First-principles data

- tetragonal AgTlI2 (silver thallium iodide) (I4/mcm, #140): DFT (PBEsol) (remark: doubtful) mean high-frequency relative permittivity 7.250, polarization-averaged long-wavelength refractive index 2.693
- cubic KAg3Li4S4 (potassium silver lithium sulfide) (P-43m, #215): DFT (PBE) (remark: doubtful) mean high-frequency relative permittivity 6.078, polarization-averaged long-wavelength refractive index 2.465
- HfSnS2Se2 (P3m1): PBE+D3(BJ) (remark: doubtful) mean high-frequency relative permittivity 9.883, polarization-averaged long-wavelength refractive index 3.144
- rhombohedral LaAlO3 (R-3c): DFT (PBEsol) mean high-frequency relative permittivity 4.755, polarization-averaged long-wavelength refractive index 2.180, n_e − n_o -0.018 [expt.: electronic permittivity = 4.51 (perovskite, single crystal, FTIR reflectivity with factorized TO-LO fit), refractive index = 2 (single crystal, at 611 nm)]
- rhombohedral BaTiO3 (R3m): DFT-LDA mean high-frequency relative permittivity 5.579, polarization-averaged long-wavelength refractive index 2.362, n_e − n_o -0.143 [expt.: BaTiO3 (P4mm): electronic permittivity = 5.8 (from n squared); BaTiO3 (cubic): refractive index = 2.42 (at 633 nm, above Curie temperature); BaTiO3 (phase not stated): size of the birefringence = 0.061 (single crystal, at 546 nm, melt-grown, ferroelectric phase)]
- orthorhombic Zr3Si3N8 (Imm2, #44), at the lattice parameters of Ge3Si3N8: DFT (PBE) (remark: doubtful) mean high-frequency relative permittivity 8.924, polarization-averaged long-wavelength refractive index 2.987
- rosiaite-type lead metaantimonate: DFT (PBEsol) mean high-frequency relative permittivity 4.584, polarization-averaged long-wavelength refractive index 2.141, n_e − n_o -0.058 [expt.: refractive index = 1.92 (at 589 nm, along c, immersion in Cargille liquids)]
- hexagonal K5AgS3 (potassium silver sulfide) (P-62m, #189): DFT (PBEsol) (remark: doubtful) mean high-frequency relative permittivity 4.011, polarization-averaged long-wavelength refractive index 2.003
- orthorhombic zirconium(IV) oxide (ZrO2) (Pca2_1, #29): PBEsol+D3(BJ) mean high-frequency relative permittivity 5.526, polarization-averaged long-wavelength refractive index 2.351 [expt.: ZrO2 (phase not stated): electronic permittivity = 4.8 (from refractive index squared), refractive index = 2.2 (at 633 nm)]
- orthorhombic Rb2Ni3S4 (rubidium nickel sulfide) (Fmmm, #69), under uniaxial strain of -0.75% in the [010] direction: DFT (PBEsol) (remark: doubtful) mean high-frequency relative permittivity 7.277, polarization-averaged long-wavelength refractive index 2.698
- BiCl3 (Pm-3m): DFT (PBEsol) (remark: doubtful: the k-mesh, or the interpolation on it, may be too coarse) mean high-frequency relative permittivity 5.076, polarization-averaged long-wavelength refractive index 2.253
- MgZn3O4 (I-42m), +1.5% biaxial strain in the (001) plane, other dimensions held: DFT (PBE) (remark: doubtful) mean high-frequency relative permittivity 4.420, polarization-averaged long-wavelength refractive index 2.102
- monoclinic caustic soda (P2_1/m, #11): PBE+D3(BJ) mean high-frequency relative permittivity 2.338, polarization-averaged long-wavelength refractive index 1.529 [expt.: NaOH (orthorhombic, Cmcm): refractive index = 1.47 (at 589 nm, middle principal value)]
- zinc-blende aluminium nitride: DFT (PBE) mean high-frequency relative permittivity 4.596 [expt.: electronic permittivity = 4.2 (zinc blende)]
- tetragonal BeCdSi2P4 (I-4, #82), under an applied pressure of 12 GPa: DFT (PBE) (remark: doubtful) mean high-frequency relative permittivity 10.66, polarization-averaged long-wavelength refractive index 3.265
- cubic perovskite yttrium monoaluminate: DFT (PBEsol) mean high-frequency relative permittivity 4.682 [expt.: YAlO3 (orthorhombic distorted perovskite (Pbnm), Pnma): electronic permittivity = 3.677 (single crystal, along a, 300 K, spectroscopic ellipsometry)]